DFT results

Calculations on a (1 1 0)-oriented surface of Sr2HfSiO6 (Fm-3m, cubic) (8.2 Å film) with r2SCAN+D3(BJ) (remark: doubtful: it includes the strain energy of another functional's geometry) yield a γ_surf of 2.84 J m-2.
Calculations on YTaO4 (yttrium tantalate) (P21, monoclinic) with DFT-PBE yield a minimum nearest-neighbour distance of 1.952 Å.
With DFT-PBE, we obtain for ordered In0.8Ga0.2As0.4Sb0.6 (R3m, rhombohedral) (remark: doubtful) a shear modulus (VRH average) of 19.38 GPa, a Hill-averaged Young's modulus of 50.23 GPa, an elastic stiffness constant C11 of 67.32 GPa, an elastic stiffness constant C12 of 30.73 GPa, an elastic stiffness constant C13 of 22.88 GPa and an elastic stiffness constant C33 of 81.10 GPa.
With DFT (LDA), we obtain for a (11-20)-oriented surface of NiZnGaBi (P3m1, trigonal) (8.1 Å film) a density of states N(E) averaged over approximately E_F ± 0.2 eV of 0.496 states/eV per atom.
With SCAN, we obtain for ZrGeO4 (zirconium germanate) (Cmmm, orthorhombic) (remark: doubtful: it includes the strain energy of another functional's geometry) an E_f of -2.73 eV per atom.
Calculations on ordered ThSi0.5Ge0.5 (Pmc21, orthorhombic) with DFT-PBEsol yield an E_f of -0.74 eV per atom.
With DFT-PBEsol, we obtain for a neutral B interstitial in C14 HfAl2 (P63/mmc) (36-atom cell) a density of states N(E) averaged over approximately E_F ± 0.4 eV of 0.363 states/eV per atom.
Calculations on the (10-10) surface of InScS3 (P63/mmc) (7.2 Å film) with rev-vdW-DF2 yield an EA of 5.34 eV.
Calculations on a (1 1 0)-oriented surface of ordered Ge0.4Si0.6 (C2/m, monoclinic) (7.7 Å film, hydrogen-capped) with PBE0@PBE yield an EA of 2.75 eV.
With revPBE+D3(BJ), we obtain for a Ge dopant on a Sb site (Ge_Sb) (site 5 of 5) in BiSb5Te6 (P3m1, trigonal) (6.67% Ge) (remark: doubtful) a total spin magnetic moment of the cell of 0.170 Bohr magnetons and a highest spin moment of any atom of 0.018 Bohr magnetons.
Calculations on a (11-20)-oriented surface of MgScAlO4 (R3m, rhombohedral) (8.1 Å film) with SevenNet-l3i5 (machine-learned potential) yield a γ_surf of 1.20 J m-2.
With PET-OMAD-S+D3(BJ) (machine-learned potential), we obtain for wurtzite zinc sulfide a V/N of 18.7 Å³/atom. In the lab, it shows a volume of 19.81 Å³/atom (diffraction).